Simulation summary

PBEsol predicts that an atomically thin sheet of chromic iodide has a calculated electronic band gap of 1.2 eV.
GW (G0W0 from PBE) predicts that ordered Mg0.5Zn0.5Te in R3m, No. 160 has a calculated electronic band gap of 2.5 eV.
PBEsol gives FeN2W in P-6m2, No. 187 (+2.25% shear strain between [11-20] and [0001]) a calculated electronic band gap of 0.0 eV.
Experimentally, GaP (P63mc) has a band gap of 2.19 eV (nanostructure, film, 10 K, photoluminescence excitation). HSE06@PBE gives wurtzite gallium monophosphide (on the lattice of AlP) a calculated electronic band gap of 2.1 eV.
In experiments on MgZnO2 (alloy, P63mc), the band gap is 4.5 eV (film). HSE06@PBE predicts that MgZnO2 in P3m1 has a calculated electronic band gap of 3.7 eV.
LDA gives As4Ga2In3P in Imm2, No. 44 (+2.25% shear strain between [001] and [010]) a calculated electronic band gap of 0.0 eV.
PBEsol gives O6SnSrTi2 in P4/mmm, No. 123 a calculated electronic band gap of 1.5 eV.
Measurements on KCl (Fm-3m) at ambient pressure find a band gap of 8.1 eV (threshold of recombination-luminescence excitation). HSE06@PBE predicts that KCl in Fm-3m (at 3 GPa) has a calculated electronic band gap of 7.0 eV.
PBE+D3(BJ) gives Sn2SSe3 in P3m1 (at 1.5 GPa) a calculated electronic band gap of 0.4 eV.
optB88-vdW predicts that L10 FeNi (+0.5% uniaxial strain along [100]) has a calculated electronic band gap of 0.0 eV.
Measurements on Si0.5Ge0.5 (alloy, amorphous) find an optical gap of 1.45 eV (film, hydrogenated a-Si,Ge:H, about 50 at.% Ge, glow discharge, Tauc plot). PBEsol gives ordered Si0.5Ge0.5 in P63/mmc, No. 194 a calculated electronic band gap of 0.0 eV.
WC predicts that an atomically thin sheet of iron dibromide has a calculated electronic band gap of 0.0 eV.
revPBE predicts that HfSeTe in P-6m2 (on the lattice of MoSeTe) has a calculated electronic band gap of 0.0 eV.
PBE gives ordered InTe0.5S0.5 in Fmmm, No. 69 (-1% biaxial strain in the (100) plane) (remark: doubtful: the gap is so narrow that the bands may be crossed or inverted) a calculated electronic band gap of 0.0 eV.
PBE gives ClCo2N in P-4m2, No. 115 a calculated electronic band gap of 0.0 eV.
WC predicts that CdMgSSe in P3m1, No. 156 (-0.75% biaxial strain in the (0001) plane) has a calculated electronic band gap of 1.5 eV.